DFT results

At the a fit to the RPA's screening (on r²SCAN's bands) level, orthorhombic YbCl$_{2}$ (ytterbium dichloride) [Pbca] shows an inverse screening length μ of 1.31 Å⁻¹.
At the r²SCAN+rVV10 level, a neutral Au vacancy in NdAuSb2 [P4/nmm] (Au-rich) shows a formation energy of 0.4 eV.
According to DFT (r2SCAN), monoclinic Y$_{5}$Os$_{2}$O$_{12}$ [C2/m] has a mass density of 6.79 g/cm^3, an E$_{hull}$ (compound itself excluded from the hull) of 7 meV atom⁻¹ and a cohesive energy (E$_{coh}$) of 6.71 eV/atom.
At the r²SCAN+rVV10 level, tetragonal ordered Mg$_{0.5}$Zn$_{0.5}$Te(112) surface [P-4m2] shows an ionisation energy of 5.8 eV.
At the r²SCAN+rVV10 level, the (101) surface of Rb2InGe4As7 [Pmn21] shows a surface energy γ of 0.3 J/m2.
According to an estimate of Ce³⁺'s light (r²SCAN+U ΔSCF and a learned potential's force constants), trigonal Sr$_{2}$SF$_{2}$ [P-3m1] has a predicted Stokes shift ΔS of the Ce³⁺ activator of 0.21 eV and an estimated FWHM of each of the two Ce³⁺ emission bands at room temperature of 178 meV.
According to hybrid DFT (HSE06), orthorhombic Sc$_{2}$GeP [Cmcm] has a volume per atom of 19 Å³/atom.
At the DFT (r2SCAN) level, rock-salt potassium iodide(100) surface shows a surface energy γ of 0.1 J/m2. As measured, KI (Fm-3m) has a surface energy of 0.139 J/m² ((001) face, extrapolated to 0 K, cleavage or contact angle).